Task: estimate the r2SCAN result for YMgNi [Pmma].
Answer: width of the hyperbolic region 0.00 eV and mean interband ε″ (800–2500 nm) 44

Task: estimate the r2SCAN result for monoclinic Ca3Rh2Ga4 [No. 12].
Answer: mean Bader atomic volume of calcium 14.9 Å^3, mean Bader atomic volume of rhodium 28.2 Å^3 and mean Bader atomic volume of gallium 21.9 Å^3

Task: estimate the r2SCAN result for trigonal Sr3ScTa2O9 [No. 164].
Answer: strontium 4d density of states at the Fermi energy per eV per strontium atom 0.064, scandium 3d density of states at the Fermi energy per eV per scandium atom 0.43, tantalum 5d density of states at the Fermi energy per eV per tantalum atom 1.04 and oxygen 2p density of states at the Fermi energy per eV per oxygen atom 0.030

Q: What does r2SCAN give for hexagonal Ca2LaZn6 [No. 191]?
A: The stiffness coefficient c11 is 96.6 GPa, the stiffness coefficient c12 is 42.0 GPa, the stiffness coefficient c13 is 38.3 GPa, the stiffness coefficient c33 is 48.1 GPa and the stiffness coefficient c44 is 22.3 GPa.

Task: estimate the r2SCAN result for TiCuIn [Cmcm] (remark: metallic, and in good metals electrons carry most of the heat).
Answer: ratio of bulk to shear moduli (K/G) 2.01, longitudinal sound velocity 4.88 km s⁻¹, transverse elastic wave velocity v_t 2.67 km s⁻¹, average acoustic velocity 2.97 km s⁻¹, Debye temperature 349 K and κ_ph,min 0.88 W/m·K

Q: What does r2SCAN give for monoclinic PbPuV2O8 [No. 12]?
A: The volume magnetization μ_0M is 0.24 T.

Q: What does r2SCAN give for Y3Ni2In3 [P-62m]?
A: The average partial charge on yttrium by Bader partitioning is 1.56 e, the average partial charge on nickel by Bader partitioning is -1.27 e and the average partial charge on indium by Bader partitioning is -0.71 e.

Q: What does r2SCAN give for tetragonal Sr2Pt4GaSb3 [No. 115]?
A: The V_zz at the Sr nucleus is -0.93 ×10²¹ V/m², the asymmetry parameter η of the Sr EFG tensor is 0.16, the absolute value of the nuclear quadrupole coupling constant of strontium is 6.89 MHz, the highest NQR transition frequency for Sr is 1.15 MHz, the V_zz at the Ga nucleus is -3.48 ×10²¹ V/m² and the asymmetry parameter η of the Ga EFG tensor is 0.00.

Task: estimate the r2SCAN result for rhombohedral Pt3Au [No. 166].
Answer: G 48.8 GPa, Young modulus 137 GPa, lateral contraction ratio ν 0.40, density 20.6 g/cm^3, inverse volume compressibility 237 GPa and A_U 1.2

Q: What does r2SCAN give for orthorhombic Pt2NbGe [No. 51]?
A: The absolute value of the nuclear quadrupole coupling constant of germanium is 45.3 MHz and the highest NQR transition frequency for Ge is 7.51 MHz.

Task: estimate the r2SCAN+rVV10 result for orthorhombic Se [No. 20].
Answer: electron effective mass along the a axis 0.78 m₀, effective electron mass in the c direction 0.78 m₀ and effective mass of electrons along the crystallographic b axis 1.2 m₀

Task: estimate the r2SCAN result for hexagonal Sc3N2S [No. 194].
Answer: E_form -2.14 eV atom⁻¹

Task: estimate the r2SCAN+U result for tetragonal NiTa2O6 [No. 136].
Answer: electron DOS effective mass 3.3 m₀, CB effective density of states at room temperature 1.5e+20 cm^-3, energy distance to the next-lowest conduction band with the same spin orientation 0.00 eV, m_h 2.2 m₀, effective hole mass for density of states calculations 2.1 m₀ and valence band effective density of states N_v at room temperature 7.5e+19 cm^-3

Task: estimate the r2SCAN result for tetragonal GaAl8 [No. 139].
Answer: ħω_p (intraband, unscreened) 11.13 eV, lowest bare plasma energy over all polarisations 11.06 eV, lowest plasmon frequency 15.60 eV, −ε′/ε″ (633 nm) 1.5, solar-weighted absorptance of an optically thick sample 10 % and daylight transmission at 10 nm thickness 6 %

Task: estimate the HSE06 result for trigonal BaIr2O6 [No. 162].
Answer: maximum absolute site-projected moment within Ir spheres 0.72 μ_B

Task: estimate the r2SCAN+rVV10 result for triclinic C10H10Cl2N6O [No. 2].
Answer: convex hull distance ΔE_hull 357 meV atom⁻¹, cohesive energy (E_coh) 4.70 eV atom⁻¹ and density 1.68 g/cm^3

Q: What does r2SCAN+rVV10 shifted to the HSE06 gap give for monoclinic Sr2ErPaBi4 [No. 10]?
A: The long-wavelength index of refraction is 4.14, the high-frequency dielectric constant is 17.1, the real part of the complex refractive index at 589 nm is 3.55, the Δn (long-wavelength limit) is 0.475, the double refraction for 589 nm light is 0.674 and the direct absorption onset at α = 1 μm⁻¹ is 0.53 eV.

In the lab, Rh2Ge (Pnma) shows a volume of 13.73 Å³/atom (diffraction).
Task: estimate the r2SCAN result for hexagonal Rh2Ge [No. 194].
Answer: volume per atom 13.9 Å3/atom

Task: estimate the r2SCAN+rVV10 result for C8H5Cl2NO [P21/c].
Answer: average partial charge on carbon by Bader partitioning 0.27 e, average partial charge on hydrogen by Bader partitioning 0.17 e, average partial charge on oxygen by Bader partitioning -1.23 e, average partial charge on nitrogen by Bader partitioning -1.35 e and average partial charge on chlorine by Bader partitioning -0.20 e

Q: What does r2SCAN give for orthorhombic Cr3C [No. 63]?
A: The chromium 3d density of states at the Fermi energy per eV per chromium atom is 0.92 and the carbon 2p density of states at the Fermi energy per eV per carbon atom is 0.082.

Task: estimate the r2SCAN result for C40 NbGe2.
Answer: V_zz at the Nb nucleus 1.77 ×10²¹ V/m², asymmetry parameter η of the Nb EFG tensor 0.26, absolute value of the nuclear quadrupole coupling constant of niobium 13.7 MHz, highest NQR transition frequency for Nb 2.27 MHz, V_zz at the Ge nucleus -8.83 ×10²¹ V/m² and asymmetry parameter η of the Ge EFG tensor 0.66

Task: estimate the r2SCAN+rVV10 result for tetragonal Ac4ThP5 [No. 87].
Answer: plasma energy 2.77 eV, root mean square (RMS) electron velocity on the Fermi surface 6.16 ×10⁵ m/s, product of resistivity and mean free path 40.1 ×10⁻¹⁶ Ω m², ħω_p,min 2.68 eV, highest plasma frequency ω_p in any direction 2.93 eV and ρλ product along the best axis 36.2 ×10⁻¹⁶ Ω m²

Task: estimate the r2SCAN+U shifted to the HSE06 gap result for triclinic BaSr2CrF8 [No. 2].
Answer: principal refractive index at 589 nm (axis inclined 42° to c) 1.49, index of refraction at 49° to the a-axis for a wavelength of 589 nm 1.49 and index of refraction at 42° to the a-axis for a wavelength of 589 nm 1.50

Q: What does r2SCAN give for rhombohedral GeTa(PO4)3 [No. 161]?
A: The nearest-neighbour P–O distance is 1.51 angstrom, the nearest-neighbour Ge–O distance is 1.85 angstrom and the nearest-neighbour Ta–O distance is 1.94 angstrom.